Computed values

At the PET-OMAD-S (machine-learned potential) level, Hf4CN3 (Pm-3m) shows a VRH shear modulus G of 170.1 GPa, a modulus of elasticity (Hill average) of 419.0 GPa, a C11 of 571.9 GPa, a C12 of 104.3 GPa, a C44 of 137.2 GPa and a ν (Hill average) of 0.232.
At the GGA-PBEsol level, LiIO3 (P6_3) shows a VRH shear modulus G of 27.13 GPa, a modulus of elasticity (Hill average) of 66.16 GPa, a C11 of 95.36 GPa, a C12 of 36.31 GPa and a C13 of 12.32 GPa. In the lab, it shows a shear modulus of 22.4 GPa, a Young's modulus of 55 GPa, a C11 of 81.24 GPa (hexagonal, single crystal, 298 K, constant electric field), a C12 of 31.84 GPa (hexagonal, single crystal, 298 K, constant electric field) and a C13 of 9.25 GPa (hexagonal, single crystal, 298 K, constant electric field).
At the GGA-PBEsol level, BaAlGeH (P3m1) shows a VRH shear modulus G of 40.11 GPa, a modulus of elasticity (Hill average) of 95.27 GPa, a C11 of 129.9 GPa, a C12 of 29.82 GPa, a C13 of 25.80 GPa and a C33 of 62.79 GPa.
According to GGA-PBEsol, wurtzite InN (P6_3mc) has a VRH shear modulus G of 54.31 GPa, a modulus of elasticity (Hill average) of 143.8 GPa, a C11 of 215.9 GPa, a C12 of 107.5 GPa, a C13 of 88.77 GPa and a C33 of 222.9 GPa. In experiments on it, the C12 is 104 GPa (wurtzite, 300 K). In experiments on InN (P63mc), the C11 is 225 GPa (film, grazing-incidence inelastic x-ray scattering), the C13 is 108 GPa (film, grazing-incidence inelastic x-ray scattering) and the C33 is 265 GPa (film, grazing-incidence inelastic x-ray scattering).
At the GGA-PBEsol level, ScInN2 (P4/mmm) (SL with (m, n) = (1, 1)) shows a VRH shear modulus G of 121.0 GPa, a modulus of elasticity (Hill average) of 300.6 GPa, a ν (Hill average) of 0.242, a longitudinal acoustic velocity (polycrystalline average) of 7.371 km/s, a transverse wave speed c_T in a polycrystalline solid of 4.298 km/s and a Debye temperature derived from elastic moduli of 621.7 K.
At the GGA-PBEsol level, zinc-blende CdS (F-43m) (+1% equibiaxial strain in (111)) shows a VRH shear modulus G of 17.93 GPa, a modulus of elasticity (Hill average) of 48.78 GPa, a strain energy E_s of 1.529 meV/atom, a mean in-plane stress σ_∥ (positive = tensile) of 1.033 GPa and a ν (Hill average) of 0.360. In experiments on unstrained CdS (P63mc), the shear modulus is 15 GPa and the Young's modulus is 41 GPa (polycrystal, 298 K). In experiments on unstrained CdS (hexagonal, P63mc), the Poisson's ratio is 0.38 (polycrystal, 293 K).
According to PET-OMat-S (machine-learned potential), NiSe (P6_3/mmc) (keeping the NiS lattice) has a VRH shear modulus G of 23.59 GPa, a modulus of elasticity (Hill average) of 68.41 GPa, a C11 of 252.1 GPa, a C12 of 227.1 GPa, a C13 of 215.3 GPa and a C33 of 235.0 GPa.
At the PET-OMAD-S+D3(BJ) (machine-learned potential) level, MgZnSe2 (P6_3mc) shows a VRH shear modulus G of 18.08 GPa, a modulus of elasticity (Hill average) of 49.04 GPa, a C11 of 83.16 GPa, a C12 of 46.51 GPa, a C13 of 39.27 GPa and a C33 of 96.21 GPa.
According to GGA-PBEsol, BN (F-43m) (under an applied pressure of 2 GPa) has a VRH shear modulus G of 391.8 GPa, a modulus of elasticity (Hill average) of 882.1 GPa, a C11 of 801.5 GPa, a C12 of 188.6 GPa and a C44 of 461.8 GPa. Measurements on BN (F-43m) at ambient pressure find a C11 of 820 GPa and a C44 of 480 GPa. Measurements on BN (cubic (c-BN), F-43m) at ambient pressure find a C12 of 190 GPa. Measurements on BN (cubic, F-43m) at ambient pressure find a shear modulus of 409 GPa (isotropic average) and a Young's modulus of 850 GPa (ceramic, 298 K).
At the GGA-PBEsol level, RuSe2 (Pa-3) shows a VRH shear modulus G of 102.7 GPa, a modulus of elasticity (Hill average) of 254.2 GPa, a C11 of 346.8 GPa, a C12 of 68.19 GPa and a C44 of 83.65 GPa.
At the GGA-PBEsol level, ScAlN2 (R-3m) shows a VRH shear modulus G of 160.2 GPa, a modulus of elasticity (Hill average) of 390.9 GPa, a C11 of 474.7 GPa, a C12 of 127.6 GPa and a C13 of 95.15 GPa.